Simulation summary

revPBE run on rock-salt TiC [Fm-3m, #225] finished: cell volume per atom = 10.3 A^3/atom; vs lab value: volume 10.13 Å³/atom (diffraction)
PET-MAD-S 1.6 (machine-learned potential) run on Au2PdIn [P4/mmm], -1% biaxial strain in the (001) plane finished: cell volume per atom = 17.4 A^3/atom
DFT-PBEsol run on ordered CdSe0.5Te0.5 [C2, #5] finished: cell volume per atom = 31.1 A^3/atom
DFT-PBEsol run on InSbNi2O6 [R3, #146] finished: cell volume per atom = 10.9 A^3/atom
DFT-PBE run on Hf2ZrTiO8 [I-42m], +2% biaxial strain in the (001) plane finished: cell volume per atom = 11.5 A^3/atom
PET-OMat-S (machine-learned potential) run on RuCoTi2Si8 [P2/m, #10] finished: cell volume per atom = 15.2 A^3/atom
DFT (LDA) run on Ca3P2 [P-3m1, #164], [11-20] axis strained uniaxially by -1% finished: cell volume per atom = 24.2 A^3/atom
DFT-PBEsol run on Ce2ZrS6 [P-3m1] finished: cell volume per atom = 21.5 A^3/atom
DFT (r2SCAN) run on ordered Zr0.5Ti0.5PdSn [P-4m2, #115], P = 2 GPa finished: cell volume per atom = 20.3 A^3/atom
PET-OMAD-S (machine-learned potential) run on HfZr3Se8 [C2/m] finished: cell volume per atom = 24.9 A^3/atom
GFN1-xTB (tight binding) run on Ni4Si3Ge [Pm] (remark: doubtful: it relaxed to a cell whose proportions differ from the given one's by over 8%) finished: cell volume per atom = 13.8 A^3/atom
DFT-PBE run on RbAu5 [P6/mmm, #191] finished: cell volume per atom = 22.7 A^3/atom; vs lab value: volume 21.30 Å³/atom (diffraction)
PET-OMat-S (machine-learned potential) run on ordered Sn0.5Si0.5O2 [Cmmm, #65], [001] axis strained uniaxially by -1% finished: cell volume per atom = 10.2 A^3/atom
PET-OMat-S (machine-learned potential) run on CeZrNi4 [F-43m, #216], -1% biaxial strain parallel to (001) finished: cell volume per atom = 14.7 A^3/atom
SevenNet-l3i5 (machine-learned potential) run on TiTaO4 [Cmmm], at 10 GPa finished: cell volume per atom = 11.0 A^3/atom
CHGNet 0.3.0 (machine-learned potential) run on ScTaPd6 [P4/mmm, #123], [001] axis strained uniaxially by +3% finished: cell volume per atom = 15.9 A^3/atom
SevenNet-l3i5 (machine-learned potential) run on HfCoGa [P-62m, #189] finished: cell volume per atom = 15.3 A^3/atom
DFT (r2SCAN) run on ordered In0.5Al0.5Sb [P-4m2, #115], P = 4 GPa finished: cell volume per atom = 30.1 A^3/atom
DFT-PBEsol run on PtPdNi2Si4 [Pm, #6], -2% biaxial strain parallel to (010) finished: cell volume per atom = 13.1 A^3/atom
DFT-PBEsol run on ordered Hg0.5Mg0.5S [P4/mmm, #123] finished: cell volume per atom = 19.2 A^3/atom
rVV10 run on α′-Ag3In [Pm-3m] finished: cell volume per atom = 19.4 A^3/atom; vs lab value: volume 17.79 Å³/atom (diffraction)
DFT-PBEsol run on ordered Sn0.1Si0.4Ge0.5 [I-4, #82], [001] axis strained uniaxially by +0.5% finished: cell volume per atom = 22.7 A^3/atom
DFT-PBEsol run on VNbO4 [Cmmm, #65], spins antiparallel between neighbouring (110) planes finished: cell volume per atom = 10.8 A^3/atom
DFT-PBEsol run on RuMnO4 [Pmmm, #47] finished: cell volume per atom = 9.7 A^3/atom